Simulation summary

BeCdSe2 (I-42d, #122) was studied in DFT-PBEsol, where its volume equals 21.7 Å³/atom.

MnFeIr6Al4 (C2/m) was studied in MACE-MPA-0 (machine-learned potential), where its volume equals 13.8 Å³/atom.

SiGe (P3m1) (+4.5% biaxial strain in the (0001) plane) was studied in DFT-PBEsol, where its volume equals 23.0 Å³/atom.

Within AM05, SC16 aluminum arsenide is found to have a volume of 20.9 Å³/atom. Experimentally, AlAs (F-43m) has a volume of 22.67 Å³/atom (diffraction).

karrooite (MgTi2O5) (Cmcm) was studied in DFT-PBEsol, where its volume equals 11.3 Å³/atom. When it is measured, the volume is 11.37 Å³/atom (diffraction).

Within DFT-PBEsol, Al6Cu2RhPt3 (I4mm, #107) is found to have a volume of 13.7 Å³/atom.

Within PET-OMAD-S+D3(BJ) (machine-learned potential), calcium peroxide (C2/c, #15) is found to have a volume of 12.1 Å³/atom.

Within DFT-PBEsol, TaTiRu4Rh2 (P4/mmm) is found to have a volume of 14.0 Å³/atom.

Within DFT-PBEsol, MgF2 (Pbcn) is found to have a volume of 10.7 Å³/atom. Measurements on MgF2 (P42/mnm) find a volume of 10.88 Å³/atom (diffraction).

Within PET-OMat-S (machine-learned potential), BiScS (P4/nmm, #129) is found to have a volume of 24.0 Å³/atom.

Nb3ZrC3 (R3m, #160) was studied in r2SCAN+SOC, where its volume equals 13.0 Å³/atom.

Within DFT-r2SCAN, Ru5Ta (Amm2, #38) is found to have a volume of 14.2 Å³/atom.